Within DFT-PBE, a neutral W vacancy in a sheet of NbWS3Se (36-atom cell) (remark: doubtful) is found to have a workfunction of 5.9 eV.
A (11-20)-oriented surface of niccolite (NiAs) (5.4 Å film) was studied in DFT (LDA), where its workfunction equals 5.1 eV.
The (11-20) surface of Sc3InN4 (R-3m) (4.8 Å film) was studied in DFT-r2SCAN, where its workfunction equals 3.6 eV.
A (110)-oriented slab of Ca1 Cd2 La1 (about 11 Å thick, with Y for the outermost Ca) was studied in DFT-PBE, where its workfunction equals 2.6 eV.
Within DFT-PBEsol, the point defect v_{Hf}^0 in a sheet of Hf1 Se4 Zr1 (36-atom cell) is found to have a workfunction of 6.0 eV.
A (010)-oriented surface of Al1 Cu1 Ni1 (Cm) (5.5 Å film) was studied in DFT-PBE, where its workfunction equals 4.3 eV.
Within PBE+D3(BJ), a nanosheet of Mo1 S4 Sn1 (Cm) (1 layer) is found to have a workfunction of 5.9 eV.
A (001)-oriented surface of Hf1 N2 Zr1 (I41/amd) (9.1 Å film) was studied in rev-vdW-DF2, where its workfunction equals 2.5 eV.
Within DFT-PBEsol, the (001) surface of rock-salt HfN (Fm-3m) (20.4 Å film) is found to have a workfunction of 2.4 eV. Experiment gives HfN (Fm-3m) a work function of 3.7 eV.
Within vdW-DF, a nanosheet of S1 Se1 Ti1 (P3m1) (2 layers) is found to have a workfunction of 5.6 eV.
A (110)-oriented surface of fcc Al (8.5 Å film) was studied in WC, where its workfunction equals 3.9 eV. In the lab, it shows a work function of 4.28 eV (fcc, (110) face).
Within DFT-PBEsol, the (10-10) surface of Y2In (P63/mmc) (13.8 Å film) is found to have a workfunction of 3.6 eV.
A (100)-oriented surface of As1 Li1 Mn1 (P4/nmm) (3.8 Å film) was studied in DFT (LDA) (remark: not the ground state), where its workfunction equals 3.6 eV.
A (11-20)-oriented surface of Co1 Rh1 (R-3m) (7.8 Å film) was studied in DFT-PBEsol, where its workfunction equals 4.5 eV.
A (001)-oriented surface of Co1 Ni1 Si2 (P21) (4.4 Å film) was studied in DFT-PBEsol, where its workfunction equals 4.8 eV.
Within DFT-PBEsol, a (001)-oriented surface of Nb1 Si6 Ta2 (C222) (6.6 Å film) is found to have a workfunction of 4.1 eV.
Within rSCAN, the (001) surface of Au (Fm-3m) (8.2 Å film) is found to have a workfunction of 5.1 eV. Measurements on it find a work function of 5.47 eV (fcc, single crystal, (001) face).
Within DFT-PBEsol, a (110)-oriented surface of Al2 Co1 Mn1 (P4/mmm) (4.0 Å film) is found to have a workfunction of 4.7 eV.
A (001)-oriented surface of FeB-type TiSi (Pnma) (5.0 Å film) was studied in DFT-r2SCAN, where its workfunction equals 4.4 eV.
A (100)-oriented slab of Ir1 Si1 (about 8 Å thick, with Cu for the outermost Si) was studied in optB86b-vdW, where its workfunction equals 5.1 eV.
A nanosheet of Nb1 S2 Sc1 Se2 (C2/m) (1 layer) was studied in DFT (LDA), where its workfunction equals 6.0 eV.
Within BLYP, a (110)-oriented surface of As1 Li1 Rh2 (Fm-3m) (8.3 Å film) is found to have a workfunction of 3.7 eV.
A sheet of HfNb3S8 (P-3m1) (2 layers) was studied in optB88-vdW, where its workfunction equals 5.6 eV.
A (11-20)-oriented surface of C1 Ge4 Si3 (P3m1) (5.6 Å film) was studied in DFT-PBEsol, where its workfunction equals 4.7 eV.
Within DFT-PBEsol, the (010) surface of IrPtSi2 (P21/m) (7.1 Å film) is found to have a workfunction of 4.9 eV.
The (10-10) surface of WMoN2 (P-3m1) (9.8 Å film) was studied in r2SCAN+D3(BJ), where its workfunction equals 4.3 eV.
A (10-10)-oriented surface of Ba1 Mg2 (P63/mmc) (11.4 Å film) was studied in DFT-r2SCAN, where its workfunction equals 2.3 eV.
A (0001)-oriented surface of alpha-B (12.5 Å film) was studied in TPSS, where its workfunction equals 4.7 eV. When B (phase not stated) is measured, the work function is 4.45 eV (relatively uncertain value, thermionic emission).
Within SCAN, a (001) film of TiSi2 (about 11 Å thick) is found to have a workfunction of 3.8 eV.
Within DFT-PBE, a (10-10)-oriented surface of C1 N1 Zr2 (R-3m) (4.7 Å film) is found to have a workfunction of 3.6 eV.
The (100) surface of orthorhombic PdSe2 (Pbca) (6.3 Å film) was studied in DFT-PBEsol, where its workfunction equals 5.3 eV. In experiments on PdSe2 (puckered pentagonal layered, Pbca), the work function is 4.88 eV (film, 20 layers, Kelvin probe force microscopy).
A (100)-oriented surface of Ge1 Zr1 (Pnma) (10.5 Å film) was studied in DFT-PBEsol, where its workfunction equals 2.8 eV.